{"compound": "Pb2TiRuO6", "space_group": "P4/mmm", "method": "PBEsol", "bulk modulus B0 [GPa]": 198}
{"compound": "Sr4Sn3", "space_group": "I-43d", "method": "PET-OMat-S (machine-learned potential)", "bulk modulus B0 [GPa]": 31}
{"compound": "tetragonal Cs2NbO6Ta", "space_group": "No. 123", "method": "PBEsol", "bulk modulus B0 [GPa]": 187}
{"compound": "pyrite-type PtSb2", "method": "MACE-MPA-0 (machine-learned potential)", "bulk modulus B0 [GPa]": 93}
{"compound": "WMo3O8", "space_group": "R-3", "method": "MACE-MPA-0 (machine-learned potential)", "bulk modulus B0 [GPa]": 234}
{"compound": "rhombohedral SSeSn2", "space_group": "No. 166", "system": "keeping the Pb2SSe lattice", "method": "PBEsol", "bulk modulus B0 [GPa]": 41}
{"compound": "rhombohedral AsClMg2", "space_group": "No. 160", "method": "MACE-MPA-0 (machine-learned potential)", "remark": "doubtful: it relaxed to a cell whose proportions differ from the given one's by over 8%", "bulk modulus B0 [GPa]": 33}
{"compound": "tetragonal Ge4PbSi3", "space_group": "No. 115", "method": "GFN1-xTB (tight binding)", "bulk modulus B0 [GPa]": 67}
{"compound": "rhombohedral CrMoN2", "space_group": "No. 166", "method": "SevenNet-0 (machine-learned potential)", "remark": "not the ground state", "bulk modulus B0 [GPa]": 200}
{"compound": "tetragonal AlAsIn2P2", "space_group": "No. 119", "method": "GFN1-xTB (tight binding)", "bulk modulus B0 [GPa]": 66}
{"compound": "spinel Hf3N4", "method": "vdW-DF-cx", "bulk modulus B0 [GPa]": 235, "observed": "Hf3N4 (phase not stated): bulk modulus = 227 GPa"}
{"compound": "tetragonal Se4SnTi", "space_group": "No. 82", "method": "MACE-MPA-0 (machine-learned potential)", "bulk modulus B0 [GPa]": 3}
{"compound": "trigonal SeSn3Te2", "space_group": "No. 164", "method": "PBEsol", "bulk modulus B0 [GPa]": 50}
{"compound": "monoclinic Ge2NiPt3Si2", "space_group": "No. 6", "method": "SevenNet-0 (machine-learned potential)", "bulk modulus B0 [GPa]": 156}
{"compound": "TaCrC2", "space_group": "P4/mmm", "method": "PBE", "bulk modulus B0 [GPa]": 269}
{"compound": "alpha-Ge", "method": "WC", "bulk modulus B0 [GPa]": 68, "observed": "bulk modulus = 75.8 GPa (diamond cubic)"}